DFT results

[DFT-PBEsol] Ag2O3 (Fdd2): computed smallest direct gap = 0.655 eV
[DFT-HSE06] strontium bismuth sulfide (SrBi2S6) (No. 162): computed smallest direct gap = 0.892 eV
[DFT-HSE06] LiSbSe2 (No. 166): computed smallest direct gap = 1.041 eV
[LDA+U] rubidium lithium vanadium oxide (RbLi2VO4) (No. 121): computed smallest direct gap = 4.021 eV
[DFT-HSE06] rubidium zinc antimonide (RbZnSb) (No. 194), in the unit cell of KZnSb: computed smallest direct gap = 1.333 eV
[DFT-HSE06] barium rhodium tantalum oxide (Ba2RhTaO6) (No. 225): computed smallest direct gap = 2.775 eV
[DD-RSH-CAM] WTeO6 (No. 148): computed smallest direct gap = 4.739 eV
[DFT-HSE06] Cd5S3Te2 (No. 160): computed smallest direct gap = 0.686 eV
[DFT-PBEsol] InAl3AsSb3 (No. 8): computed smallest direct gap = 0.340 eV
[DFT-HSE06] cesium thallium indium bromide (CsTl2InBr4) (No. 10): computed smallest direct gap = 2.900 eV
[GLLB-SC] Ca3PI3 (Pm), on the lattice of Cd3PI3: computed smallest direct gap = 2.858 eV
[DFT-HSE06] MgAu2GeS2Se2 (C2): computed smallest direct gap = 2.078 eV
[r²SCAN+D3(BJ)] BaBiO2I (I4mm): computed smallest direct gap = 2.697 eV
[HSE12s] BaTa2Se6 (P-31m): computed smallest direct gap = 1.778 eV, hole mass (harmonic mean over directions) = 0.511 m_e, shear modulus (Hill average) = 10.27 GPa, Young's modulus (Hill average) = 28.08 GPa, elastic constant C11 = 77.97 GPa, elastic constant C12 = 45.43 GPa
[RS-DDH] calcium cadmium zinc telluride (CaCd2Zn2Te5) (No. 160), ε = +1.5% along [0001], all other strain components zero: computed smallest direct gap = 1.563 eV
[DFT-PBEsol] SiC (Imm2), +1.6% biaxial strain in the (100) plane: computed smallest direct gap = 1.510 eV; vs experimental value: unstrained SiC (cubic, F-43m): smallest direct gap = 6.0 eV (300 K)
[DFT-PBEsol] NaAgS (P4/nmm): computed smallest direct gap = 0.238 eV
[DFT-HSE06] HgGaAlS3Se (No. 1), biaxially strained by -3% in the (010) plane, cell otherwise fixed: computed smallest direct gap = 2.642 eV
[HISS+SOC] RbMg4Sb3 (P4/mmm), at 2 GPa: computed smallest direct gap = 1.447 eV
[r²SCAN+D4] POCl (No. 129): computed smallest direct gap = 1.944 eV
[DD-r²SCANH] magnesium tin oxide (MgSnO3) (No. 63): computed smallest direct gap = 5.255 eV
[revPBE0] Mo2SSeTe2 (No. 160), (0001) in-plane biaxial strain of -1.2%: computed smallest direct gap = 2.250 eV
[SCAN0] cesium sodium phosphide (CsNa2P) (No. 166): computed smallest direct gap = 1.607 eV
[HISS] Ba2BiSbO6 (R-3), on the lattice of Sr2BiSbO6: computed smallest direct gap = 4.954 eV
[DD-RSH-CAM] Sr3V2O8 (R-3m), -2.4% biaxial strain in the (0001) plane: computed smallest direct gap = 7.420 eV; vs experimental value: unstrained Sr3V2O8 (R-3m): band gap = 3.45 eV (powder, 295 K, UV-visible diffuse reflectance)
[DD-r²SCANH] calcium telluride (CaTe) (No. 194), under uniaxial strain of +0.5% in the [1-100] direction: computed smallest direct gap = 3.271 eV
[DD-RSH-CAM] zinc tantalum oxide (ZnTa2O6) (No. 44): computed smallest direct gap = 5.584 eV; vs experimental value: ZnTa2O6 (Pbcn): band gap = 4.36 eV
[r²SCAN0] magnesium beryllium zinc selenide (MgBeZn2Se4) (No. 160): computed smallest direct gap = 3.925 eV
[DFT-PBEsol] hafnium zirconium titanium oxide (HfZr2TiO8) (No. 6), biaxially strained by +3% in the (001) plane, cell otherwise fixed: computed smallest direct gap = 3.377 eV
[DFT-HSE06] KNa4CuO2Se (P4/mmm), -1.5% uniaxial strain along [001]: computed smallest direct gap = 2.986 eV
[evGW0@r²SCAN] KIrS2 (P3m1): computed smallest direct gap = 2.064 eV
[r²SCAN-L] hafnium zirconium oxide (HfZrO4) (No. 65), (100) in-plane biaxial strain of +1%: computed smallest direct gap = 3.751 eV